Q: What does PBE+D3(BJ) give for BiSbSe2Te (space group #160)?
A: The volume per atom is 29 Å^3/atom.

Task: estimate the DFT (PBE) result for bismuth selenide bromide (BiSeBr) (space group #62) (on the lattice of BiSeI).
Answer: harmonic mean of the directional hole effective masses 1.228 m₀

Task: estimate the DFT (PBEsol) result for AsAuO7P2 (space group #5).
Answer: cell parameter a 6.716 Å, unit-cell parameter b 9.614 Å, cell length c 4.499 Å, ρ_calc 5.225 g/cm3, ⟨d_NN⟩ 1.650 Å and lattice angle β of the conventional cell 102.7 deg

Task: estimate the DFT-LDA result for BiNbC2 (space group P63mc) (at 1 GPa).
Answer: volume per atom 18 Å^3/atom

Task: estimate the DFT (PBE) result for ordered Cd0.5Hg0.5InAlO4 (space group #6) (-2.4% biaxial strain in the (001) plane, other dimensions held).
Answer: m_e* 0.21 m₀

Q: What does DFT (PBEsol) give for PbGeSi14 (space group P-42m)?
A: The volume per atom is 21 Å^3/atom.

Q: What does DFT (PBE) give for GaP (space group P63mc) (on the lattice of InP)?
A: The second-order elastic constant C44 is 31.04 GPa, the ν_H is -0.056, the v_L (polycrystal) is 4.459 km s⁻¹, the polycrystalline shear wave velocity is 3.235 km s⁻¹ and the elastic-constant Debye temperature T_D is 349.2 K.
As measured, unstrained GaP (F-43m) has a longitudinal speed of sound of 6.32 km/s (298 K) and a transverse speed of sound of 3.75 km/s. As measured, unstrained GaP (zincblende, F-43m) has a Poisson's ratio of 0.307 and a Debye temperature of 460 K (0 K).

Q: What does rev-vdW-DF2 give for ClCo2P (space group #160) (at 4 GPa)?
A: The magnetic moment per atom is 0.4 μB/atom.

Q: What does DFT (PBEsol) give for CuLiS (space group #194) (+1% biaxial strain in the (0001) plane)?
A: The m_e* is 0.14 m₀.

Q: What does PW91 give for FeHfLa2S6 (space group #225) (remark: doubtful: it includes the strain energy of another functional's geometry)?
A: The formation energy from the elements is -1.4 eV/atom.

Task: estimate the MACE-MPA-0 (machine-learned potential) result for NbO4Ru (space group #65) (+1.2% uniaxial strain along [100]).
Answer: volume per atom 12 Å^3/atom

Q: What does DFT (r2SCAN) give for an ultrathin sheet of Bi2SSeTe (-0.75% biaxial strain in its plane) (remark: doubtful)?
A: The electron affinity χ is 4.5 eV.

Task: estimate the DFT (PBEsol) result for BiH6InMg (space group #156).
Answer: volume per atom 14 Å^3/atom

Q: What does DFT (PBEsol) give for cubic lead titanium oxide (space group #221)?
A: The volume per atom is 12 Å^3/atom.
Experimentally, PbTiO3 (P4mm) has a volume of 12.68 Å³/atom (298 K, diffraction).

Task: estimate the DFT (PBE) result for Ba2CuO2Te (space group #123) (-0.5% uniaxial strain along [001]).
Answer: volume per atom 23 Å^3/atom

Q: What does rigid-ion Morse (force field) give for SnSi2O6 (space group C2) (-2.4% biaxial strain in the (010) plane) (remark: doubtful: it relaxed to a cell whose proportions differ from the given one's by over 8%)?
A: The strain energy per atom is 3.852 meV/atom and the half-trace of the in-plane stress tensor (compression negative) is -1.814 GPa.

Q: What does LDA (VWN) give for ordered Sr0.5Ca0.5NbO3 (space group #123) (remark: doubtful)?
A: The electronic density of states near the Fermi level (within about 0.2 eV) is 0.242 states/eV per atom.

Task: estimate the MACE-MPA-0 (machine-learned potential) result for beta-MnO2 (space group P42/mnm) (-1% uniaxial strain along [001]).
Answer: strain energy per atom 0.890 meV/atom and uniaxial stress σ (positive in tension) -2.946 GPa

Task: estimate the DFT-LDA result for NiRuSi2 (space group #4) (+0.8% biaxial strain in the (100) plane).
Answer: lowest ω_opt(Γ) (< 0 if imaginary) 142.8 cm⁻¹

Q: What does DFT (PBEsol) give for a sheet of Cr2F3Cl3 (+2.4% uniaxial strain in its plane, at right angles to a shortest lattice vector, other dimensions held)?
A: The magnetic moment per atom is 0.8 μB/atom.

Task: estimate the GFN1-xTB (tight binding) result for ordered In0.5Al0.5P (space group #156).
Answer: modulus of rigidity (Hill average) 29.06 GPa, VRH Young's modulus 76.38 GPa, second-order elastic constant C11 110.4 GPa, second-order elastic constant C12 50.91 GPa, second-order elastic constant C13 39.65 GPa and second-order elastic constant C33 136.4 GPa

Task: estimate the vdW-DF2 result for Ba2CaS6W (space group #87) (+3% biaxial strain in the (100) plane).
Answer: volume per atom 28 Å^3/atom

Q: What does DFT-LDA give for an ultrathin sheet of ordered Sb2Se1.5Te1.25S0.25 (+2% biaxial strain in its plane)?
A: The m_e* is 0.19 m₀.

Task: estimate the DFT (PBEsol) result for ordered In0.4Al0.6P (space group #44) (remark: doubtful).
Answer: static ε_r 12